PrB6 [Pm-3m] | RPBE | cell volume per atom: 10.4 Å³/atom; vs lab value: volume 10.00 Å³/atom (diffraction)
La3CuGeSe7 [P6_3, No. 173] | HSEsol | cell volume per atom: 24.9 Å³/atom; vs lab value: volume 25.46 Å³/atom (diffraction)
Tl2Cu2SnS4 [Ibam] | r2SCAN+D3 | cell volume per atom: 22.4 Å³/atom; vs lab value: volume 22.58 Å³/atom (175 K, diffraction)
AlB2-type HfB2 [P6/mmm] | PBE+D3 | cell volume per atom: 9.7 Å³/atom; vs lab value: volume 9.90 Å³/atom (diffraction)
ScAu2 [I4/mmm, No. 139] | optB88-vdW | cell volume per atom: 18.6 Å³/atom
zinc-blende gallium(III) arsenide | r2SCAN, at 300 K with vibrations | cell volume per atom: 22.9 Å³/atom; vs lab value: volume 22.59 Å³/atom (diffraction)
ZrGeTe4 [Cmc21] | PBE | cell volume per atom: 32.2 Å³/atom; vs lab value: volume 29.04 Å³/atom (150 K, diffraction)
Na2Zn3(SeO3)4 [C2/c, No. 15] | PBE0 | cell volume per atom: 14.8 Å³/atom; vs lab value: volume 14.16 Å³/atom (293 K, diffraction)
Rb2Zn3(SeO3)4 [P2_1/c, No. 14] | rVV10 | cell volume per atom: 17.5 Å³/atom; vs lab value: volume 17.32 Å³/atom (293 K, diffraction)
hcp Re [P63/mmc] | BEEF-vdW | cell volume per atom: 15.0 Å³/atom; vs lab value: volume 14.71 Å³/atom (diffraction)
A15 Mo3Al [Pm-3n, No. 223] | HSE06 | cell volume per atom: 14.9 Å³/atom
chalcopyrite lithium indium telluride | r2SCANh | cell volume per atom: 33.1 Å³/atom
URu2Si2 [I4/mmm] | SCAN | cell volume per atom: 16.3 Å³/atom; vs lab value: volume 16.30 Å³/atom (diffraction)
orthorhombic LaInO3 [Pnma] | r2SCAN+D3 | cell volume per atom: 13.9 Å³/atom; vs lab value: volume 13.97 Å³/atom (295 K, diffraction)
α-divanadium carbide | vdW-DF3-opt2 | cell volume per atom: 10.8 Å³/atom; vs lab value: volume 10.99 Å³/atom (diffraction)
silicon hexaboride [Pm-3m, No. 221] | SCAN | cell volume per atom: 10.0 Å³/atom; vs lab value: volume 10.06 Å³/atom (diffraction)
Rb4Ge(P2S6)2 [C2/c] | BLYP | cell volume per atom: 34.5 Å³/atom; vs lab value: volume 27.35 Å³/atom (293 K, diffraction)
CaB3O3(OH)5·4H2O [P21/c] | PBE+D3 | cell volume per atom: 8.2 Å³/atom
MgIn2S4 [Imma] | LAK | cell volume per atom: 22.7 Å³/atom; vs lab value: MgIn2S4 (Fd-3m): volume 21.80 Å³/atom (diffraction)
sylvanite AgAuTe4 | PBE+D3 | cell volume per atom: 27.0 Å³/atom; vs lab value: volume 27.76 Å³/atom (diffraction)
CeN [Fm-3m] | vdW-DF2 | cell volume per atom: 17.8 Å³/atom; vs lab value: volume 15.73 Å³/atom (diffraction)
FeB-type zirconium monosilicide | LAK | cell volume per atom: 18.1 Å³/atom; vs lab value: volume 17.41 Å³/atom (diffraction)
tetragonal potassium tetrahydroborate | r2SCAN | cell volume per atom: 12.0 Å³/atom; vs lab value: volume 12.01 Å³/atom (diffraction)
rhombohedral BFO [R3c, No. 161] | HSE06 | cell volume per atom: 12.6 Å³/atom; vs lab value: volume 12.36 Å³/atom (296 K, diffraction)
rock-salt potassium chloride [Fm-3m, No. 225] | r2SCAN | cell volume per atom: 31.1 Å³/atom; vs lab value: volume 30.94 Å³/atom (diffraction)
wurtzite AlN [P63mc] | r2SCAN+rVV10 | cell volume per atom: 10.4 Å³/atom; vs lab value: volume 10.43 Å³/atom (diffraction)
tetragonal scheelite BVO | rev-vdW-DF2 | cell volume per atom: 12.9 Å³/atom; vs lab value: BiVO4 (Pbcn): volume 13.51 Å³/atom (diffraction)
green phase BaTm2CuO5 | RPBE | cell volume per atom: 14.0 Å³/atom; vs lab value: volume 13.39 Å³/atom (diffraction)
lithium tetrafluoroberyllate [R-3, No. 148] | BLYP | cell volume per atom: 11.3 Å³/atom; vs lab value: volume 10.82 Å³/atom (diffraction)
β-PbO2 [P42/mnm] | LDA | cell volume per atom: 13.8 Å³/atom; vs lab value: volume 13.88 Å³/atom (diffraction)
cubic zirconium tungstate [P2_13, No. 198] | vdW-DF2 | cell volume per atom: 18.8 Å³/atom; vs lab value: volume 17.44 Å³/atom (diffraction)
W5Si3-type Cr5Si3 | optB88-vdW | cell volume per atom: 11.8 Å³/atom; vs lab value: volume 12.18 Å³/atom (diffraction)